Y4NiCu3 (space group P4/mmm)
functional: DFT-PBEsol
density of states within about 0.2 eV of the Fermi level: 0.690 states/eV per atom
shear modulus (Hill average): 38.78 GPa
Young's modulus (Hill average): 100.5 GPa
elastic constant C11: 136.0 GPa
elastic constant C12: 54.88 GPa
elastic constant C13: 55.69 GPa

zinc-blende magnesium telluride
functional: PET-OMAD-S (machine-learned potential)
volume: 33.4 Å³ per atom
expt.: MgTe (P63mc): volume 33.00 Å³/atom (diffraction)

CaLi2Te4Th (space group P2/m)
functional: PET-OMat-S (machine-learned potential)
bulk modulus: 29 GPa

Ir2RuW (space group Amm2)
functional: DFT (LDA)
density of states within about 0.2 eV of the Fermi level: 0.428 states/eV per atom